First-principles data

compound & space group & system & theory & result & experiment \\
\hline
RbMn$_2$F$_5$ & Imma, No. 74 & - & PBE+U & cell length a 6.480 Å; lattice constant b 7.771 Å; c 11.24 Å & - \\
27R-silicon carbide & - & - & DFT-PBEsol & cell length a 3.078 Å; c 68.00 Å; ρ 3.221 g/cc; average distance from each atom to its closest neighbor 1.885 Å; shortest C nearest-neighbour distance 1.884 Å; distance from C to its farthest first-shell neighbor 1.894 Å & a = 3.073, c = 67.86 Å (27R), density 3.21 g/cm³ (27R) \\
PtNi$_2$ & P2$_1$/m, No. 11 & spins ferromagnetic & DFT-PBE & cell length a 4.471 Å; lattice constant b 2.673 Å; c 6.373 Å; ρ 13.63 g/cc; average distance from each atom to its closest neighbor 2.545 Å; lattice angle β of the conventional cell 90.27 degrees & - \\
Gd2RuNi2B6 & Cmmm & - & PBE+U & cell length a 8.055 Å; lattice constant b 8.645 Å; c 3.515 Å & - \\
Ga$_3$AlN$_4$ & P$\bar{4}$3m, No. 215 & - & DFT-PBEsol & cell length a 4.466 Å; ρ 5.446 g/cc; average distance from each atom to its closest neighbor 1.915 Å & - \\
Ag$_3$Cu$_2$NiSn$_2$ & Pmm2, No. 25 & -2.25% biaxial strain in the (001) plane & DFT-r2SCAN & cell length a 4.401 Å; lattice constant b 5.580 Å; c 5.244 Å; ρ 9.632 g/cc; average distance from each atom to its closest neighbor 2.683 Å; lattice strain perpendicular to the (001) planes 3.612 % & - \\
AgCuIn$_4$ & I422, No. 97 & - & DFT-r2SCAN & cell length a 6.834 Å; c 5.380 Å; ρ 8.335 g/cc; average distance from each atom to its closest neighbor 2.833 Å; shortest Cu nearest-neighbour distance 2.690 Å; distance from Cu to its farthest first-shell neighbor 2.905 Å & - \\
VCr2Re9B4 & Amm2 & - & DFT-PBE & cell length a 14.28 Å; lattice constant b 2.927 Å; c 9.246 Å & - \\
NaAgClBr & R3m & +2% biaxial strain in the (0001) plane & DFT-PBE & cell length a 4.226 Å; c 19.24 Å; ρ 4.122 g/cc; average distance from each atom to its closest neighbor 2.857 Å; shortest Br nearest-neighbour distance 2.871 Å; distance from Br to its farthest first-shell neighbor 3.060 Å & - \\
Cd3CoSe2S2 & Amm2 & spins ferromagnetic & DFT-PBE & cell length a 4.182 Å; lattice constant b 8.331 Å; c 11.82 Å; ρ 4.986 g/cc; average distance from each atom to its closest neighbor 2.476 Å & - \\
Mn3CuAu2Sn2 & Amm2 & +1% uniaxial strain along [100] & DFT-PBE & cell length a 4.548 Å; lattice constant b 5.895 Å; c 10.17 Å; ρ 10.47 g/cc; average distance from each atom to its closest neighbor 2.809 Å; shortest Au nearest-neighbour distance 2.813 Å & - \\
MoAg & Cmmm, No. 65 & +1.5% uniaxial strain along [100] & DFT-PBEsol & cell length a 3.403 Å; lattice constant b 4.027 Å; c 4.605 Å; ρ 10.73 g/cc; average distance from each atom to its closest neighbor 2.636 Å; shortest Ag nearest-neighbour distance 2.636 Å & - \\
Li$_2$CoRhO$_4$ & C2/m, No. 12 & -0.5% biaxial strain in the (100) plane & DFT-PBE & cell length a 9.567 Å; lattice constant b 2.930 Å; c 5.141 Å; ρ 5.611 g/cc; average distance from each atom to its closest neighbor 1.994 Å; shortest Li nearest-neighbour distance 2.087 Å & - \\
HfZr$_3$O$_8$ & I$\bar{4}$2m, No. 121 & at 12 GPa & DFT-PBEsol & cell length a 4.989 Å; c 10.09 Å; ρ 7.673 g/cc; average distance from each atom to its closest neighbor 2.067 Å; shortest Hf nearest-neighbour distance 2.063 Å; distance from Hf to its farthest first-shell neighbor 2.063 Å & - \\
RuCo2NiSi8 & R3m & - & DFT-PBE & cell length a 3.808 Å; c 38.67 Å; ρ 5.153 g/cc; average distance from each atom to its closest neighbor 2.317 Å; shortest Si nearest-neighbour distance 2.257 Å; distance from Si to its farthest first-shell neighbor 2.750 Å & - \\
Li$_4$TeSeO$_8$ & Amm2, No. 38 & +1.5% biaxial strain in the (001) plane & DFT-PBEsol & cell length a 6.368 Å; lattice constant b 5.927 Å; c 8.630 Å; ρ 3.695 g/cc; average distance from each atom to its closest neighbor 1.813 Å; shortest Se nearest-neighbour distance 1.666 Å & - \\
B27 titanium monosilicide & - & -1.5% uniaxial strain along [001] & DFT-PBE & cell length a 6.562 Å; lattice constant b 3.655 Å; c 4.932 Å; ρ 4.264 g/cc; average distance from each atom to its closest neighbor 2.472 Å; shortest Si nearest-neighbour distance 2.401 Å & TiSi (Pnma): a = 6.55, b = 3.64, c = 4.99 Å (published cell of synthetic TiSi, on the paper's own axes); unstrained TiSi (orthorhombic, Pnma): density 4.34 g/cm³ (printed as specific gravity) \\
Co$_{3}$NaF$_{7}$ & C2/c & - & PBE+U & cell length a 12.49 Å; lattice constant b 7.317 Å; c 7.291 Å; lattice angle β of the conventional cell 123.1 degrees & - \\
Al$_3$AsSb$_2$ & Imm2, No. 44 & - & DFT-PBE & cell length a 4.292 Å; lattice constant b 12.86 Å; c 6.056 Å; ρ 3.967 g/cc; average distance from each atom to its closest neighbor 2.561 Å; shortest Sb nearest-neighbour distance 2.675 Å & - \\
InGa$_3$Se$_4$ & P3m1, No. 156 & - & PBE+D3(BJ) & cell length a 3.833 Å; c 16.09 Å; ρ 5.189 g/cc; average distance from each atom to its closest neighbor 2.514 Å & - \\
Pb$_3$CdSe$_4$ & C2/m, No. 12 & - & DFT-r2SCAN & cell length a 14.18 Å; lattice constant b 4.280 Å; c 7.448 Å; ρ 7.835 g/cc; average distance from each atom to its closest neighbor 2.945 Å; lattice angle β of the conventional cell 100.1 degrees & - \\
KTiAsCl$_2$ & P$\bar{6}$m2, No. 187 & - & DFT-PBE & cell length a 4.353 Å; c 8.620 Å; ρ 2.732 g/cc; average distance from each atom to its closest neighbor 2.604 Å & - \\
TaNbAs$_2$ & Imm2, No. 44 & -1% biaxial strain in the (001) plane & DFT-r2SCAN & cell length a 3.407 Å; lattice constant b 3.421 Å; c 11.88 Å; ρ 10.16 g/cc; average distance from each atom to its closest neighbor 2.610 Å; shortest Nb nearest-neighbour distance 2.610 Å & - \\
Bi4Sb2Te5Se & P3m1 & +1% biaxial strain in the (0001) plane & PBE+D3(BJ) & cell length a 4.391 Å; c 23.23 Å; ρ 7.693 g/cc; average distance from each atom to its closest neighbor 3.062 Å; shortest Bi nearest-neighbour distance 3.000 Å; distance from Bi to its farthest first-shell neighbor 3.256 Å & - \\
KRbSn$_2$O$_3$ & R$\bar{3}$m, No. 166 & - & DFT (LDA) & cell length a 5.948 Å; c 14.27 Å; ρ 4.673 g/cc; average distance from each atom to its closest neighbor 2.293 Å; shortest K nearest-neighbour distance 2.974 Å; distance from K to its farthest first-shell neighbor 2.974 Å & - \\
Zr2InS3 & P-3m1 & at 1.5 GPa & DFT-PBE & cell length a 3.655 Å; c 11.07 Å; ρ 5.101 g/cc; average distance from each atom to its closest neighbor 2.699 Å; shortest In nearest-neighbour distance 3.320 Å; distance from In to its farthest first-shell neighbor 3.655 Å & - \\
Rb$_2$CuCoF$_6$ & C2/m, No. 12 & - & PBE+U & cell length a 10.78 Å; lattice constant b 5.790 Å; c 5.789 Å; lattice angle β of the conventional cell 122.5 degrees & - \\
PtPd$_3$Ge$_4$ & Pm, No. 6 & -3% biaxial strain in the (001) plane & DFT-PBEsol & cell length a 5.548 Å; lattice constant b 3.511 Å; c 6.391 Å; ρ 10.74 g/cc; average distance from each atom to its closest neighbor 2.465 Å; shortest Pt nearest-neighbour distance 2.465 Å & - \\
Cs2LiScCl6 & R-3m & +2.4% biaxial strain in the (10-10) plane & DFT-PBEsol & cell length a 7.173 Å; c 36.42 Å; ρ 3.196 g/cc; average distance from each atom to its closest neighbor 2.704 Å; shortest Sc nearest-neighbour distance 2.472 Å; distance from Sc to its farthest first-shell neighbor 2.489 Å & unstrained Cs2LiScCl6 (12L, R-3m): a = 7.3, c = 36.01 Å (powder X-ray diffraction) \\
ThRu$_2$Ge$_2$ & I4/mmm, No. 139 & -0.8% uniaxial strain along [110] & DFT-r2SCAN & cell length a 4.273 Å; c 9.948 Å; ρ 10.60 g/cc; average distance from each atom to its closest neighbor 2.608 Å; shortest Ge nearest-neighbour distance 2.441 Å; distance from Ge to its farthest first-shell neighbor 2.613 Å & - \\
CoCuAl & Pm, No. 6 & at 2.5 GPa & DFT-PBE & cell length a 4.732 Å; lattice constant b 4.877 Å; c 6.387 Å; ρ 6.806 g/cc; average distance from each atom to its closest neighbor 2.387 Å; shortest Al nearest-neighbour distance 2.335 Å & - \\
LaCoIn$_3$Ga & Cmcm, No. 63 & - & DFT-PBE & cell length a 4.441 Å; lattice constant b 16.90 Å; c 7.186 Å & - \\